First-principles data

PbO [P212121] was studied in GAM, where its calculated smallest direct gap equals 2.372 eV. Measurements on PbO (P4/nmm) find a smallest direct gap of 2.84 eV (300 K, optical absorption).
Within HSE06+D3, a 2D form of rhombohedral cadmium iodide [R-3m, #166] (1 layer) is found to have a calculated smallest direct gap of 3.689 eV. In the lab, CdI2 (P63mc) shows a smallest direct gap of 3.8 eV (at an unstated temperature, by optical reflectivity, on a single crystal).
Within HISS, the (010) surface plane of orthorhombic Hg3Zn2SeTe4 [Imm2, #44] (8.9 Å film) is found to have a calculated smallest direct gap of 1.732 eV.
Within DFT-r2SCAN, the (001) surface plane of monoclinic barium titanate [C2/m, #12] (12.1 Å film) is found to have a calculated smallest direct gap of 3.888 eV. When bulk BaTiO3 (P4mm) is measured, the smallest direct gap is 3.05 eV (298 K, optical absorption).
Within DFT-PBEsol, the (100) surface plane of tetragonal Mg3ZnO4 [P4/nmm, #129] (4.5 Å film) is found to have a calculated smallest direct gap of 0.365 eV.
The (11-20) surface of MgCdSeTe [R3m] (6.6 Å film) was studied in DFT-PBEsol, where its calculated smallest direct gap equals 1.938 eV.
monoclinic InSeF [C2/m, #12] was studied in HSEsol, where its calculated smallest direct gap equals 2.336 eV.
The (001) surface plane of monoclinic potassium dithiomolybdate [C2/c, #15] (12.3 Å film) was studied in HSEsol+SOC, where its calculated smallest direct gap equals 3.300 eV.
The (100) surface of KH2N [P21212] (9.2 Å film) was studied in DFT-HSE06, where its calculated smallest direct gap equals 3.077 eV.
Within DFT-PBEsol, the (001) surface plane of monoclinic Sr2NbN3 [C2/c, #15] (6.2 Å film) is found to have a calculated smallest direct gap of 1.580 eV.
The (11-20) surface plane of rhombohedral LuTlPo2 [R-3m, #166] (13.2 Å film) was studied in DFT-HSE06, where its calculated smallest direct gap equals 1.481 eV.
The (11-20) surface plane of rhombohedral InSnBr3 [R3c, #161] (8.0 Å film) was studied in DFT-HSE06, where its calculated smallest direct gap equals 2.974 eV.